Simulation summary

| Formula | Space group | System | observed | Method | Remark | Result |
|---|---|---|---|---|---|---|
| LaCuAlSi2 | I-4m2 | - | - | PET-OMat-S (machine-learned potential) | without LO-TO splitting | highest phonon wavenumber at q = 0 (without LO–TO splitting) 361 1/cm |
| CaGa4O7 | C2/c | Be substituting for Ga (site 2 of 2), 1 in 8 | - | MS-PBEl | doubtful: it includes the strain energy of another functional's geometry | ΔE_sub 1.0 eV |
| ZnSrOTe | No. 186 | neutral missing Sr atom, 32-atom cell | - | HSE06 | doubtful: the k-mesh, or the interpolation on it, may be too coarse | calculated largest gap near E_F 2.798 eV; net spin magnetisation per cell 0.000 μB; maximum local spin moment 0.000 μB |
| MgZn7O8 | I-42m | - | - | r²SCAN | - | cell parameter a 4.553 angstrom; cell parameter along the c axis 18.21 angstrom |
| Sn2AgAs3 | No. 9 | (010) slab, 12.8 Å film | - | HSE06 | - | calculated minimum direct energy gap 0.392 eV |
| PtIr2 | No. 63 | Pt-site Co, 1 in 12 | - | PET-OMat-S (machine-learned potential) | - | ΔE_sub -0.1 eV |
| Cd8Te3Se4S | No. 156 | - | - | PET-OMAD-S+D3(BJ) (machine-learned potential) | - | C44 11.11 GPa; maximum zone-centre vibrational frequency of the computational cell 274.9 1/cm; ΔH_mix relative to Cd2SeS (P3m1) and Cd2TeSe (P3m1) 0.935 meV atom⁻¹; Hill-averaged Poisson ratio 0.385; longitudinal wave speed c_L in a polycrystal 3.433 km s⁻¹; polycrystalline shear wave velocity 1.482 km s⁻¹ |
| Rh2BaB2 | No. 139 | (101) slab, 3.7 Å film | - | r2SCAN+SOC | doubtful | density of states within about 0.2 eV of the Fermi energy 0.584 states/eV per atom |
| Sn7Ge4Si | No. 156 | neutral interstitial Ge, 36-atom cell | - | r²SCAN | - | largest displacement of a host atom 2.241 angstrom |
| Pb2MgS2Se | No. 164 | neutral Pb-on-S antisite defect, 24-atom cell, from the pure elements | - | HSE06 | doubtful: it includes the strain energy of another functional's geometry | formation energy 3.9 eV |
| cation-ordered orthorhombic TiZnN2 | - | (010) slab, 16.2 Å film | - | PBEsol | - | ionisation energy 4.5 eV |
| SnSi13 | No. 119 | neutral interstitial Si, 28-atom cell, Sn-rich | - | SevenNet-l3i5 (machine-learned potential) | - | formation energy 2.3 eV |
| RuGa2Al6 | P31m | neutral N interstitial, 27-atom cell | - | r²SCAN | - | largest displacement of a host atom 0.362 angstrom |
| CaCl2-type PtO2 | - | (110) slab, 15.9 Å film | - | LDA | - | work function φ 7.1 eV |
| ScAg3P2O8 | C2/m | - | - | HSE06 | - | volume 13 A^3/atom |
| La4SrSe5 | No. 139 | (110) slab, 12.1 Å film | - | HSE06 | - | work function φ 2.3 eV |
| TaYN2 | No. 194 | - | - | PET-MAD-S 1.6 (machine-learned potential) | - | volume 12 A^3/atom |
| NbSeI | No. 216 | (110) slab, 9.4 Å film | - | HSE06 | - | calculated minimum direct energy gap 0.410 eV |
| In5Hf2Lu | No. 65 | - | - | PET-OMAD-S (machine-learned potential) | - | G_H 34.98 GPa; Young's modulus E in the Hill approximation 92.04 GPa; maximum zone-centre vibrational frequency of the computational cell 165.4 1/cm; ΔH_mix relative to Lu3In5 (Cmmm) and Hf3In5 (Cmmm) 60.44 meV atom⁻¹; Hill-averaged Poisson ratio 0.316; longitudinal wave speed c_L in a polycrystal 3.530 km s⁻¹ |
| pyrite-type SiN2 | - | Si-site Ru, 12.5% Ru | - | HSE06 | - | calculated largest gap near E_F 3.009 eV; calculated E_gap (HOMO-LUMO) 1.458 eV; net spin magnetisation per cell 2 μB; maximum local spin moment 1.592 μB |
| InP | - | slab cut parallel to the (100) plane, about 14 Å thick | - | HSE06 | - | ionisation energy 5.7 eV |
| half-Heusler RuZrSb | - | (110) slab, 19.9 Å film | - | HISS | doubtful: it includes the strain energy of another functional's geometry | surface energy σ 1.4 J m⁻² |
| UB2O6 | - | B-site Zn in a sheet, 1 in 6 | - | HSE06 | doubtful | E_vac − E_CBM 7.8 eV |
| WTa | No. 227 | (311) slab, 5.8 Å film | - | HSE06 | - | calculated band-gap energy 0.0 eV |
| rock-salt HfC | Fm-3m | Pt substituting for Hf, 1 in 16 | - | PET-OMAD-S (machine-learned potential) | - | ΔE_sub 4.8 eV |
| CuK2RbCs2Sb2 | No. 166 | neutral missing Cu atom, 32-atom cell, from the pure elements | - | r²SCAN | - | formation energy 0.6 eV |
| Ga5YLa4 | No. 123 | (101) slab, 3.6 Å film | - | LDA | - | density of states within about 0.2 eV of the Fermi energy 1.326 states/eV per atom |
| PdCrP | No. 189 | (10-10) slab, 10.9 Å film | - | PBEsol | - | mean nearest-neighbor separation 2.382 angstrom; distance between the top and bottom atomic planes of the slab 9.427 angstrom; shortest interatomic distance 2.315 angstrom |
| Li2O | No. 225 | Li-site Sn, 6.25% Sn | undoped Li2O (Fm-3m): band gap = 8.0 eV | HSE12 | doubtful | calculated largest gap near E_F 1.346 eV |
| RbScO2 | - | (110) film, about 10 Å thick (on the ordered crystal's own axes) | - | PBEsol | - | cell parameter a 8.380 angstrom; lattice parameter b 8.512 angstrom; mean nearest-neighbor separation 2.140 angstrom; vertical distance between the top and bottom atoms 8.951 angstrom |
| CuRh4Hf5 | No. 123 | (110) slab, 4.6 Å film | - | r²SCAN | - | mean nearest-neighbor separation 2.595 angstrom; distance between the top and bottom atomic planes of the slab 2.317 angstrom; shortest interatomic distance 2.560 angstrom |
| GaPdSc | No. 189 | - | - | PBEsol | - | heat of formation -0.9 eV atom⁻¹ |